formula  symmetry  theory  result  experiment
Nb4VGe  Amm2  DFT (PBEsol)  D(E) averaged from about 0.4 eV below to about 0.4 eV above EF 0.958 states/eV per atom; highest Γ-point phonon frequency of the simulation cell 260.0 cm^-1  -
Zn2CdGe3As6  C2  HSE06 hybrid DFT  D(E) averaged from about 0.4 eV below to about 0.4 eV above EF 0.049 states/eV per atom  -
L12 Pt3Co  -  r2SCAN meta-GGA  D(E) averaged from about 0.4 eV below to about 0.4 eV above EF 0.791 states/eV per atom; spin polarisation near the Fermi level -18.13 %; highest Γ-point phonon frequency of the simulation cell 221.8 cm^-1; maximum local spin moment 2.283 μB  ordered moment = 1.64 μB (for Co, polarized neutron diffraction)
V2Ni5Pd  I4/mmm, No. 139  r²SCAN+rVV10  D(E) averaged from about 0.4 eV below to about 0.4 eV above EF 0.930 states/eV per atom; spin polarisation near the Fermi level 77.56 %; maximum local spin moment 1.208 μB; energy relative to the composition-weighted average of VPd3 and VNi3 in their Pm-3m forms 45.34 meV atom⁻¹  -